Within MS2, Ge2TaZr (Pmm2) (pressurized to 10 GPa) is found to have a theoretical band gap of 0.00 eV.
TaNb4N5 (C2/m) was studied in MACE-MPA-0 (machine-learned potential), where its modulus of rigidity (Hill average) equals 62.16 GPa, its E_VRH equals 173.9 GPa, its Poisson's ratio (Hill) equals 0.399, its longitudinal sound velocity v_l (polycrystalline) equals 6.319 km/s, its polycrystalline transverse sound velocity equals 2.588 km/s and its elastic-constant Debye temperature T_D equals 390.5 K.
Within MACE-MPA-0 (machine-learned potential), zirconium silicate (Pmc2_1) is found to have a volume per atom of 17.9 Å³ per atom. In the lab, ZrSiO4 (I41/amd) shows a volume of 10.93 Å³/atom (diffraction).
C3NTa4 (Pm-3m) was studied in DFT-PBE, where its calculated density equals 14.44 g/cm³, its average nearest-neighbor distance equals 2.232 Å, its a-axis length equals 4.464 Å and its mean distance between the tantalum site and the 6 closest atoms equals 2.232 Å.
Sr2SO (P4/mmm) was studied in vdW-DF-C09, where its theoretical smallest valence-to-conduction band gap at the same k-point equals 2.087 eV.
Within DFT-PBEsol, ordered CuCl0.25I0.75 (Cm) (pressurized to 0.5 GPa) is found to have a m_e* of 0.18 mₑ.
Within DFT-r2SCAN, Ta3Ge4Si2 (C222) (-2% uniaxial strain along [001]) is found to have a volume per atom of 15.3 Å³ per atom.
InN5Sc3Y (Cm) was studied in DFT-PBEsol, where its a-axis length equals 10.69 Å, its length of lattice vector b equals 3.254 Å, its c lattice constant equals 7.963 Å, its calculated density equals 5.601 g/cm³, its average nearest-neighbor distance equals 2.228 Å and its β angle of the conventional unit cell equals 119.0 deg.